Computed values

r2SCAN+rVV10 predicts that the (010) facet of HfSbTe (space group Immm) has a workfunction of 4.8 eV.
DFT-r2SCAN predicts that the (111) facet of lutetium stannate (space group Fd-3m) has a surface energy σ of 1.3 J m⁻².
the RPA on formation and cohesion (on r2SCAN's orbitals) gives Cd2V2O7 (space group C2/m) a ΔE<sub>f</sub>^RPA of -2.02 eV atom⁻¹.
AFQMC on cohesion (with the RPA's size correction) predicts that B1 magnesium selenide has an AFQMC cohesive energy of 3.60 eV atom⁻¹ and a relative correlation contribution to the cohesive energy of 34 %. Experiment gives MgSe (phase not stated) a cohesive energy of 662 kJ/mol (heats of formation).
r2SCAN+rVV10 gives P<sub>3</sub>N<sub>3</sub>Br<sub>3</sub>F<sub>3</sub> (space group Cmc2<sub>1</sub>) a volumetric mass density of 3.03 g/cm^3, a formation energy with respect to competing phases of 29 meV atom⁻¹ and an atomization energy per atom of 3.83 eV atom⁻¹.
AFQMC on cohesion (with the RPA's size correction) predicts that Rb<sub>2</sub>NaAsF<sub>6</sub> (space group Fm-3m) has an AFQMC cohesive energy of 3.762 eV atom⁻¹ and a relative correlation contribution to the cohesive energy of 39 %.
DFT-r2SCAN gives the (210) facet of Co<sub>2</sub>MnSn (space group F-43m) a surface energy σ of 1.1 J m⁻².
DFT-r2SCAN gives Ba<sub>3</sub>PdIn<sub>2</sub> (space group Pnma) a mean atomic volume of 39 Å^3/atom.
DFT-r2SCAN gives the (40-1) surface of HfNb6Mo2 (space group C2/m) a surface energy σ of 2.5 J m⁻².
r2SCAN+U gives MgMo<sub>2</sub>O<sub>4</sub> (space group Fd-3m) an incompressibility of 158 GPa.
AFQMC on the volume (with the RPA's size correction) predicts that LiNbO3-type magnesium titanate has a bulk modulus K calculated with AFQMC of 173.8 GPa, an AFQMC atomic volume of 10.17 Å^3/atom and a relative change in cell volume on going from DFT to auxiliary-field QMC of -0.2 %. In the lab, MgTiO3 (R-3) shows a bulk modulus of 161 GPa (single crystal, high-pressure single-crystal X-ray diffraction) and a volume of 10.26 Å³/atom (diffraction).
r2SCAN+U predicts that ZnCoFe<sub>4</sub>O<sub>8</sub> (space group F-43m) has a largest atom-resolved magnetic moment of 4.01 μB, a μ_0M_s of 1.31 T and an energy change from FM to the most stable non-FM ordering of -57 meV per magnetic atom. Measurements on Co0.5Zn0.5Fe2O4 (alloy, Fd-3m) find a saturation moment per atom of 0.8286 μB (nanostructure, 4 K, VSM to 10 T).
PBEsol+DMFT at 600 K with a fixed double counting, paramagnetic predicts that Fe<sub>3</sub>Au (space group P4/mmm) has a DMFT gap in the paramagnetic phase of 0.0 eV, a highest DMFT-calculated instantaneous local moment along the quantization axis of 2.64 μB and a largest long-lived local moment along one axis in paramagnetic DMFT of 2.31 μB.
DFT-r2SCAN gives Ir6Ga3Sn2B2 (space group P-62m) a mean atomic volume of 15 Å^3/atom.
DFT-HSE06 gives Zn<sub>2</sub>PI (space group I-42d) a computed minimum direct energy gap of 2.85 eV.
PBEsol+DMFT at 600 K gives Mg<sub>3</sub>FeO<sub>4</sub> (space group C2/m) a DMFT fractional weight of one magnetic ion species in the states at the poorer gap edge of 87 %.
DFT-r2SCAN predicts that the (100) surface of Ti4Ni4Si7 (space group I4/mmm) (no spin) has a workfunction of 4.9 eV.
the RPA on the bulk modulus (on r2SCAN's orbitals) gives TaGa3 (space group I4/mmm) a bulk modulus K calculated within the RPA of 142 GPa.
DFT-HSE06 gives defect chalcopyrite zinc gallium telluride a Heyd–Scuseria–Ernzerhof (HSE06) bulk modulus B of 32 GPa, a G<sub>HSE06</sub> of 21 GPa and a HSE06 Young's modulus of 52 GPa. Experiment gives ZnGa2Te4 (alloy, I-42m) a bulk modulus of 39.8 GPa (295 K, diamond-anvil X-ray diffraction to 12.1 GPa).
DFT-r2SCAN gives the (021) facet of Ca<sub>5</sub>Al<sub>2</sub> (space group Ibam) a surface energy σ of 0.6 J m⁻².
DFT-HSE06 gives SrGa<sub>4</sub>O<sub>7</sub> (space group C2/c) a computed band gap of 4.4 eV.
r2SCAN+rVV10 predicts that K<sub>3</sub>NaSn<sub>3</sub>Se<sub>8</sub> (space group P4/nbm) has a formation energy per atom of -0.9 eV atom⁻¹.
r2SCAN+rVV10 predicts that CaCuSF (space group P4/nmm) has a mean atomic volume of 15 Å^3/atom.
r2SCAN+rVV10 predicts that SiTe (space group Cmc21) has a formation energy per atom of 0.0 eV atom⁻¹.
DFT-r2SCAN gives LaPdPt<sub>3</sub>B (space group P6/mmm) an incompressibility of 175 GPa.
DFT-r2SCAN gives Co5Al (space group P-62m) a mean atomic volume of 11 Å^3/atom.
DFT-r2SCAN predicts that Li<sub>2</sub>PbSiO<sub>4</sub> (space group I-42m) has a net magnetic moment μ of 0.0 μ_B/atom.
DFT-r2SCAN gives Th<sub>2</sub>Ni<sub>2</sub>Pd (space group P4/mbm) a volumetric mass density of 11.51 g/cm^3, a formation energy with respect to competing phases of -11 meV atom⁻¹, an atomization energy per atom of 5.63 eV atom⁻¹ and a DOS at the Fermi level of 0.55 per eV per atom.
AMSET (on r2SCAN's bands) gives ordered Mg<sub>0.5</sub>Cd<sub>0.5</sub>Te (space group P-4m2) (light: lamp, lifetime: 1, gap: G0W0, bands: semilocal) an electron mobility (μ<sub>e</sub>) of the cell's absorber of 250.2 cm²/Vs and a hole mobility μ<sub>p</sub> in the solar cell of 25.2 cm²/Vs.
r2SCAN+U gives Sr<sub>3</sub>V<sub>2</sub>O<sub>7</sub> (space group I4/mmm) a mean atomic volume of 12 Å^3/atom.
DFT-r2SCAN predicts that AgRhS<sub>2</sub> (space group R3m) has an incompressibility of 98 GPa.
DFT-r2SCAN predicts that clinopyroxene magnesium metagermanate has a volumetric mass density of 4.43 g/cm^3, a formation energy with respect to competing phases of -8 meV atom⁻¹ and an atomization energy per atom of 5.17 eV atom⁻¹. In experiments on MgGeO3 (ilmenite, R-3), the density is 4.97 g/cm³.